Calculated properties

Task: estimate the r2SCAN result for Ca2LaYGa2O8 (space group #26).
Answer: cell volume per atom 14.7 Å³ per atom

Q: What does r2SCAN give for Pb6Sc7Hf8N12 (space group #164)?
A: The cell volume per atom is 15.9 Å³ per atom.

Task: estimate the r²SCAN+D4 result for Ra4HgSb (space group #65).
Answer: cell volume per atom 51.0 Å³ per atom

Q: What does r2SCAN give for Sr6Ru5O18 (space group P3)?
A: The cell volume per atom is 12.9 Å³ per atom.

Task: estimate the r2SCAN result for AgZn2GaSe4 (space group #121).
Answer: cell volume per atom 23.8 Å³ per atom

Q: What does r2SCAN give for MgHfO3 (space group #185)?
A: The cell volume per atom is 11.3 Å³ per atom.

Task: estimate the r2SCAN result for MnCoRhSb (space group #216).
Answer: cell volume per atom 14.7 Å³ per atom

Task: estimate the r²SCAN+rVV10 result for NaPb12WS14 (space group #148).
Answer: cell volume per atom 25.3 Å³ per atom

Q: What does r2SCAN give for LuHfF7 (space group #14)?
A: The cell volume per atom is 14.5 Å³ per atom.

Q: What does r2SCAN give for MoTc2Ge (space group #225)?
A: The cell volume per atom is 14.4 Å³ per atom.

Task: estimate the r2SCAN result for Lu2Mo3O12 (space group #113).
Answer: cell volume per atom 16.2 Å³ per atom

Task: estimate the r2SCAN result for Pd5SnP (space group P4/mmm).
Answer: cell volume per atom 15.6 Å³ per atom

Task: estimate the r²SCAN+rVV10 result for Mg3CdIn8S16 (space group #10).
Answer: cell volume per atom 22.2 Å³ per atom

Q: What does r2SCAN give for CaCdF4 (space group #164)?
A: The cell volume per atom is 13.2 Å³ per atom.

Q: What does r2SCAN give for CsLa3In2Se6 (space group #2)?
A: The cell volume per atom is 35.9 Å³ per atom.

Task: estimate the r2SCAN result for MgTi3Zn2Ga10 (space group #123).
Answer: cell volume per atom 15.5 Å³ per atom

Task: estimate the r²SCAN+rVV10 result for ZrSn2N4 (space group #74).
Answer: cell volume per atom 13.3 Å³ per atom

Q: What does r2SCAN give for Ta9In3N4 (space group P63/mcm)?
A: The cell volume per atom is 15.3 Å³ per atom.

Task: estimate the r2SCAN result for Ca2PbSnSi2O10 (space group P21/c).
Answer: cell volume per atom 12.6 Å³ per atom

Task: estimate the r2SCAN result for MgSi2B12 (space group Aem2).
Answer: cell volume per atom 9.4 Å³ per atom
When MgSi2B12 (Pnma) is measured, the volume is 9.35 Å³/atom (diffraction).

Task: estimate the r2SCAN result for Ti6Sn2H (space group #139).
Answer: cell volume per atom 16.1 Å³ per atom

Q: What does r²SCAN+rVV10 give for Cs2B4C5N3 (space group #166)?
A: The cell volume per atom is 18.2 Å³ per atom.

Task: estimate the r²SCAN+rVV10 result for Rh2InH2 (space group #139).
Answer: cell volume per atom 10.5 Å³ per atom

Q: What does r2SCAN give for Pd3AgSn4 (space group #194)?
A: The cell volume per atom is 20.8 Å³ per atom.

Q: What does optB86b-vdW give for GeS (space group #159)?
A: The cell volume per atom is 22.3 Å³ per atom.
As measured, GeS (Pnma) has a volume of 20.48 Å³/atom (diffraction).

Task: estimate the r2SCAN result for PbMg31Zn8O40 (space group I4/m).
Answer: cell volume per atom 9.6 Å³ per atom

Task: estimate the r²SCAN+U result for Ni4GeO6 (space group #12).
Answer: cell volume per atom 9.7 Å³ per atom

Q: What does r²SCAN+rVV10 give for Ti2Cd2B3 (space group P-3m1)?
A: The cell volume per atom is 12.5 Å³ per atom.

Q: What does r2SCAN give for Dy2O3 (space group #62)?
A: The cell volume per atom is 12.7 Å³ per atom.
As measured, Dy2O3 (Ia-3) has a volume of 15.01 Å³/atom (diffraction).

Task: estimate the r2SCAN result for YFe11Si (space group #44).
Answer: cell volume per atom 13.2 Å³ per atom

Q: What does r²SCAN+rVV10 give for Na3ScCl6 (space group #1)?
A: The cell volume per atom is 24.5 Å³ per atom.

Task: estimate the r2SCAN result for Ca2GaNbO6 (space group P21/c).
Answer: cell volume per atom 11.5 Å³ per atom